DFT results

Task: estimate the PBE+D3(BJ) result for a sheet of HfZrO3Te (Pmm2) (1 layer).
Answer: cleaving energy 0.4 J/m^2

Task: estimate the PBE+D3(BJ) result for an atomically thin sheet of WNbSe4 (No. 12) (2L).
Answer: workfunction 5.4 eV

Q: What does PBE+D3(BJ) give for an atomically thin sheet of TaSeS (No. 160) (2L) (remark: doubtful)?
A: The workfunction is 4.6 eV.

Q: What does DFT (r2SCAN) give for ordered In0.4Ga0.6As (No. 5)?
A: The formation energy from the elements is -0.4 eV atom⁻¹.

Task: estimate the vdW-DF-cx result for PtPd5Ge3 (No. 38) (remark: doubtful: it includes the strain energy of another functional's geometry).
Answer: formation energy from the elements -0.5 eV atom⁻¹

Task: estimate the PBE+D3(BJ) result for an atomically thin sheet of ordered Sb2S0.5Se0.5Te2 (No. 6) (layer number N = 1).
Answer: cleaving energy 0.5 J/m^2

Task: estimate the PET-OMat-S (machine-learned potential) result for Ga9Rb2Cs (No. 119).
Answer: Debye characteristic temperature from elastic data 224.6 K

Q: What does HSE06@PBE give for the ordered GaP0.8As0.2(100) surface (No. 44) (slab thickness = 7.9 Å)?
A: The ionization potential is 5.7 eV.

In experiments on bulk AlN (2H, P63mc), the band gap is 6.2 eV (300 K).
Q: What does DFT (r2SCAN) give for the (10-10) surface of wurtzite AlN (P63mc) (8.1 Å film)?
A: The calculated Eg (direct) is 3.143 eV.

Q: What does DFT-PBEsol give for the NiPdSi2(100) surface (No. 31) (slab thickness = 3.4 Å) (remark: doubtful: it includes the strain energy of another functional's geometry)?
A: The surface energy γ is 1.6 J/m^2.

Task: estimate the PBE+D3(BJ) result for the (11-20) surface of Si2CGe (P3m1) (5.2 Å film).
Answer: workfunction 4.7 eV

Q: What does DFT (r2SCAN) give for the ordered CdS0.8Se0.2(100) surface (No. 44) (slab thickness = 4.2 Å)?
A: The CBM depth below vacuum is 3.7 eV.

Task: estimate the DFT-PBE result for the Ca2N(11-20) surface (No. 166) (slab thickness = 7.1 Å).
Answer: surface energy γ 1.0 J/m^2

Experiment gives GaInO3 (P63/mmc) a volume of 11.42 Å³/atom (diffraction).
Q: What does DFT-PBE give for monoclinic GaInO3?
A: The mean atomic volume is 13 Å³ per atom.

Task: estimate the SevenNet-l3i5 (machine-learned potential) result for As at the Ge position in CuCdGe (No. 46) (1 of 8 replaced).
Answer: energy of substitution -0.1 eV

Q: What does DFT-PBE give for I at the Te position (next to 3 Mo) in ordered W0.5Mo0.5Se1.5Te0.5 (No. 156) (1 of 6 replaced) (remark: doubtful: it includes the strain energy of another functional's geometry)?
A: The energy of substitution is 1.1 eV.

Experiment gives Hf0.5Ti0.5O2 (orthorhombic, Pbcn) an optical gap of 3.42 eV (film, as deposited, indirect allowed transition, XPS Hf:Ti 0.48:0.52, optical absorption).
Q: What does hybrid DFT (HSE06) give for ordered Hf0.5Ti0.5O2 (No. 4)?
A: The calculated largest gap near EF is 4.057 eV and the calculated energy gap between occupied and unoccupied states is 4.057 eV.

In the lab, GaSe (phase not stated) shows an electron affinity of 3.35 eV.
Task: estimate the rev-vdW-DF2 result for an atomically thin sheet of 3R-GaSe (3L) (remark: doubtful).
Answer: CBM depth below vacuum 4.4 eV

Q: What does MACE-MPA-0 (machine-learned potential) give for the MnWAs(100) surface (No. 129) (slab thickness = 9.4 Å)?
A: The surface energy γ is 1.4 J/m^2.

Q: What does rigid-ion Morse (force field) give for ordered Sn0.5Si0.5O2 (No. 65)?
A: The mean atomic volume is 10 Å³ per atom.

Q: What does DFT (r2SCAN) give for the Hf2LaKO6(100) surface (No. 121) (slab thickness = 8.5 Å)?
A: The calculated VBM–CBM gap is 4.1 eV.

Task: estimate the DFT-PBE result for ordered Al0.25Ga0.75Sb (No. 156).
Answer: D_calc 5.009 g/cc, average nearest-neighbor distance 2.688 Å, cell parameter a 4.382 Å, cell parameter along the c axis 14.42 Å, mean nearest-neighbour (NN) distance of aluminum for a coordination number of 4 2.690 Å and mean nearest-neighbour (NN) distance of gallium for a coordination number of 4 2.690 Å

Task: estimate the DFT-PBE result for CdAu (No. 166).
Answer: electronic density of states near the Fermi level (within about 0.4 eV) 0.303 states/eV per atom

Q: What does PBE+D3(BJ) give for a sheet of AsP (C2) (2 layers)?
A: The CBM depth below vacuum is 4.1 eV.